First-principles data

compound; symmetry; system; experiment; method; remark; result
hexagonal VNbLi2Se4(11-20); P-6m2; 8.6 Å thin film; -; HSE06 hybrid DFT; doubtful; magnetic moment per atom 0.05 μB/atom
tetragonal Ni2TbP2(100); I4/mmm; 5.7 Å thin film; -; SevenNet-0 (machine-learned potential); -; γ_surf 1.22 J m⁻²
hexagonal ZnMg14Si; P-6m2; neutral magnesium vacancy defect (v_Mg) (next to 10 Mg and 2 Zn), supercell of 32 atoms; -; DFT (PBEsol); -; density of electronic states g(E) within roughly 0.4 eV on either side of the Fermi level 0.403 states/eV per atom
monoclinic HfSbS4; C2/m; -; -; HSE06+D3(BJ); -; theoretical band gap Eg 0.00 eV
tetragonal Ti2SnBaO6; P4mm; chlorine-on-oxygen substitution (Cl_O) (site 4 of 4), on 1 of 24 sublattice sites; -; DFT (PBEsol); -; "unit-cell edge length a 3.885 angstrom; unit-cell edge length c 8.698 angstrom; ⟨dNN⟩ at the dopant site 2.325 angstrom; atomic volume change ΔΩ/Ω0 3.144 %"
rhombohedral IrRu4(10-11); R-3m; 9.2 Å thin film; -; r2SCAN+SOC; -; density of electronic states g(E) within roughly 0.2 eV on either side of the Fermi level 1.233 states/eV per atom
Nb2CN; P3m1; -; -; WC; -; density of electronic states g(E) within roughly 0.2 eV on either side of the Fermi level 0.364 states/eV per atom
cubic CaSiO3 perovskite; Pm-3m; Sr substituting for Ca, 25% Sr; -; DFT (PBEsol); -; "theoretical max. energy gap near EF 3.681 eV; theoretical HOMO-LUMO energy gap ΔEHL 3.681 eV"
tetragonal Al4InIr5(110); P4/mmm; 8.4 Å thin film; -; DFT (PBEsol); -; γ_surf 2.16 J m⁻²
BaLaTe2; R3m; -; -; r2SCAN+SOC; -; density of electronic states g(E) within roughly 0.4 eV on either side of the Fermi level 0.571 states/eV per atom
tetragonal PdIn7Sb8; P-4m2; pair in the far arrangement; -; DFT (PBEsol); doubtful; pair interaction energy E_int (negative values indicate attraction) 0.018 eV
Mg3Cd3Se5Te; P3m1; P substituting for Se (site 5 of 5), 1 in 20; -; r2SCANh; -; "theoretical max. energy gap near EF 1.245 eV; theoretical HOMO-LUMO energy gap ΔEHL 0.056 eV; largest local magnetic moment (spin contribution) 0.231 Bohr magnetons"
Sc2W2C3; C2/m; (001) surface, 5.2 Å film; -; r2SCAN+SOC; -; theoretical band gap Eg 0.00 eV
Hf3Co3Ga; Cmcm; Si substituting for Ga, 1 in 6; -; DFT (PBEsol); -; density of electronic states g(E) within roughly 0.4 eV on either side of the Fermi level 0.841 states/eV per atom
rhombohedral Sn2LiNaBr6; R3; neutral lithium antisite on the tin site (Li_Sn) (site 1 of 2), supercell of 30 atoms; -; LC-ωPBE; doubtful; "theoretical max. energy gap near EF 4.526 eV; total spin moment ms of the cell 1 Bohr magnetons; largest local magnetic moment (spin contribution) 0.282 Bohr magnetons"
3R-Ni7La2; -; -; Ni7La2 (P63/mmc): volume = 15.21 Å³/atom (diffraction); MACE-MPA-0 (machine-learned potential); -; atomic volume 15.1 Å^3/atom
monoclinic TiZrHf2Se8; P2; two-dimensional structure, thickness of 2 layers; -; DFT-LDA; -; ionization potential 5.76 eV
2H-tungsten(IV) telluride; P63/mmc; ruthenium-on-tungsten substitution (Ru_W), with 25% ruthenium; -; PBEsol+DMFT; -; "max. long-lived d moment (PM state) 0.257 Bohr magnetons; largest instantaneous d-shell moment m_inst 1.447 Bohr magnetons"
rhombohedral Hg3Cd2S2Te3(11-20); R3m; 8.8 Å thin film; -; SCAN+rVV10; -; EA 4.35 eV
orthorhombic RhNb; Pmma; -; -; PET-MAD-S 1.6 (machine-learned potential); -; formation energy per atom -0.44 eV/atom
cubic V12GeAs3; Fm-3; -; -; r2SCAN meta-GGA; -; "density of electronic states g(E) within roughly 0.4 eV on either side of the Fermi level 0.868 states/eV per atom; mixing enthalpy with respect to Pm-3n V3Ge and Pm-3n V3As -4.124 meV/atom"
monoclinic Cr2Ti2C3; C2/m; -; -; r2SCAN meta-GGA; -; "unit-cell edge length a 10.12 angstrom; unit cell dimension b 2.970 angstrom; unit-cell edge length c 5.085 angstrom; D_calc 5.384 g/cm3; avg. NN distance rNN 1.986 angstrom; conventional unit-cell parameter β 108.0 deg"
trigonal Ga6SbAs5(10-10); P31m; 18.2 Å thin film; -; DFT-LDA; -; EA 4.37 eV
monoclinic SnSi2; P2/m; -; -; r2SCAN meta-GGA; -; theoretical HOMO-LUMO energy gap ΔEHL 0.151 eV
tetragonal ReLaK2N4(100); I-4; 6.1 Å thin film; -; r2SCAN meta-GGA; -; EA 0.36 eV
Ca3PtNi8; R-3m; -; -; SOGGA; -; "density of electronic states g(E) within roughly 0.4 eV on either side of the Fermi level 1.108 states/eV per atom; degree of spin polarisation around EF -28.83 %; largest local magnetic moment (spin contribution) 0.390 Bohr magnetons"
orthorhombic ruthenium diboride; -; niobium-on-ruthenium substitution (Nb_Ru), on 1 of 8 sublattice sites; -; DFT (PBEsol); -; substitutional energy -0.34 eV
NiCu3; Pmmn; (001) surface, 17.2 Å film; -; DFT-LDA; doubtful: it includes the strain energy of another functional's geometry; γ_surf 1.98 J m⁻²
CaMnIrGe2; I-4m2; (100) surface, 4.0 Å film; -; PET-OMat-S (machine-learned potential); -; γ_surf 1.13 J m⁻²
tetragonal lead tetroxide (Pb3O4); P42/mbc; -; band gap = 2.1 eV (n-type); B3LYP; -; "theoretical max. energy gap near EF 2.475 eV; theoretical HOMO-LUMO energy gap ΔEHL 2.475 eV"
LiSr4Ta2NbO12; I4/mmm; -; -; MACE-MPA-0 (machine-learned potential); -; formation energy per atom -3.01 eV/atom
A15 W3Si; -; neutral interstitial hydrogen atom (H_i), 32-atom supercell, Si-rich conditions; -; HSE06 hybrid DFT; doubtful: it includes the strain energy of another functional's geometry; formation energy E_f 1.43 eV